Simulation summary

- C15 Pt₂Na: r2SCAN volume per atom 18 Å³ per atom; vs lab value: volume 17.45 Å³/atom (diffraction)
- AlScN₂ [#33], (100) in-plane biaxial strain of -0.75%: PBEsol unit-cell parameter a 5.857 Å, b lattice parameter 6.798 Å, density 3.508 g/cc, mean distance to the closest neighbouring atom 1.928 Å, shortest N–X distance (X in the first shell) 1.870 Å, d_max from N to its first coordination shell 2.163 Å
- ZnMgO₂ [#8], (100) in-plane biaxial strain of +1%: rigid-ion Morse (force field) volume per atom 12 Å³ per atom
- delta-Ni₂Al₃: PBEsol unit-cell parameter a 3.998 Å, cell parameter along the c axis 4.874 Å, density 4.880 g/cc, mean distance to the closest neighbouring atom 2.420 Å; vs lab value: a = 4.036, c = 4.897 Å (D5_13), density 4.9 g/cm³
- H₁₂CuSnN₂O₆ [#2]: PBEsol+D3 (remark: doubtful: it includes the strain energy of another functional's geometry) E_form -0.9 eV per atom
- rhombohedral WS₂, (0001) in-plane biaxial strain of -3.6%: PET-OMAD-S+D3(BJ) (machine-learned potential) energy relative to the unstrained structure 47.72 meV atom⁻¹, mean in-plane stress σ∥ (positive = tensile) -13.59 GPa
- Ir₃PdGeSi [#51], under 12 GPa: PBE electronic density of states near the Fermi level (within about 0.4 eV) 0.524 states/eV per atom
- Cu₂Ir [#164]: PBEsol (remark: without LO-TO splitting) highest phonon wavenumber at q = 0 (without LO–TO splitting) 255 cm^-1
- TiHfSr₂O₆ [#25], +3% (001) biaxial strain, out-of-plane dimension fixed: PBEsol energy relative to the unstrained structure 27.26 meV atom⁻¹, mean in-plane stress σ∥ (positive = tensile) 10.77 GPa
- InAlAs2 [P3m1]: PET-MAD-S 1.6 (machine-learned potential) bulk modulus K 62 GPa
- Pt2SnSi [Pmn21]: PBE computed band-gap energy 0.0 eV
- PdS₂ [#61], (010) in-plane biaxial strain of -0.8%: PBE+D3(BJ) (remark: doubtful) electronic density of states near the Fermi level (within about 0.4 eV) 0.205 states/eV per atom
- Si₃Ge₂Sn [#156]: PET-OMat-S (machine-learned potential) volume per atom 24 Å³ per atom
- NbTaP₂ [#166]: r2SCAN (remark: doubtful) average vF 6.170 10⁵ m/s
- CsLuS2 [P63/mmc], -1.5% biaxial strain in the (0001) plane: PET-OMAD-S+D3(BJ) (machine-learned potential) energy relative to the unstrained structure 4.031 meV atom⁻¹, mean in-plane stress σ∥ (positive = tensile) -1.517 GPa
- CoIr [#166]: revPBE volume per atom 13 Å³ per atom
- Hg₄S₃Te [#8]: PBE volume per atom 30 Å³ per atom
- Pt₂CoFe [#47]: WC (remark: doubtful: it includes the strain energy of another functional's geometry) E_form 0.0 eV per atom
- GeZnO₂ [#99], under 6 GPa: rev-vdW-DF2 volume per atom 13 Å³ per atom
- SnHfSrBaO₆ [#216]: PBE density 7.139 g/cc, mean distance to the closest neighbouring atom 2.250 Å, unit-cell parameter a 8.316 Å, average nearest-neighbor distance at the 6-coordinate Sn site 2.077 Å
- β-BiI, (001) in-plane biaxial strain of +4.5%: PBE+D3(BJ) me* 0.15 m₀; vs lab value: BiI (C2/m): electron mass 0.15 m_e (2.6e+18 carriers per cm³, in the basal plane, Shubnikov-de Haas cyclotron mass)
- PbSnGe₂ [#160]: revPBE+SOC E_form 0.1 eV per atom
- Ti₂ZrBa₃O₉ [#25]: PW91 me* 0.69 m₀
- AuLaO₂ [#166], under 10 GPa: PBE0 computed smallest direct gap 4.351 eV
- Ge₂BiGaTe₅ [#160], in the unit cell of Ge₂BiSbTe₅: rev-vdW-DF2 electronic density of states near the Fermi level (within about 0.2 eV) 0.313 states/eV per atom
- Cu₂Ni₂N [#123]: PBE magnetic moment 0.1 μB/atom
- ZnCdO₂ [#47]: LDA volume per atom 12 Å³ per atom
- Zn₂CdS₂Se [#44]: PBEsol density 4.877 g/cc, mean distance to the closest neighbouring atom 2.375 Å, unit-cell parameter a 3.924 Å, b lattice parameter 11.95 Å, cell parameter along the c axis 5.611 Å, average nearest-neighbor distance at the 4-coordinate Cd site 2.566 Å
- BSb, sheet, +1% biaxial strain in its plane: HSE06@PBE computed smallest direct gap 0.599 eV
- rock salt CaS [#225], +2.25% shear, axes [110] and [001]: mBJ (remark: doubtful) computed band-gap energy 0.4 eV; vs lab value: unstrained CaS (cubic, Fm-3m): band gap 4.52 eV (single crystal, indirect, optical absorption)
- NbZrPb₂O₆ [#225]: PBE volume per atom 14 Å³ per atom
- Ga2PSb [P-4m2]: LAK (remark: doubtful: the result may have an error that comes from the set-up or the analysis) lowest q = 0 optical phonon frequency ν_opt (minus sign if imaginary) 98.01 cm^-1